Computed values

DFT-PBEsol run on In2ScAlN4 (space group R3m), -1% (0001) biaxial strain finished: strain energy E_s = 3.465 meV/atom, mean in-plane stress (negative in compression) = -4.814 GPa
PBEsol+U run on CoZnTe2 (space group P-4m2), +3% (001) biaxial strain finished: maximum atom-resolved spin moment = 2.312 μB
PBE0 run on ZrSn2PtSe8 (space group C2/m), sheared by +4.5% between the [001] and [010] axes finished: calculated minimum direct energy gap = 1.403 eV
DFT-PBE run on gahnite (ZnAl2O4), +3% (001) biaxial strain finished: total (electronic + ionic) dielectric constant = 10; vs expt.: unstrained ZnAl2O4 (Fd-3m): static permittivity 8.5 (microwave dielectric measurement)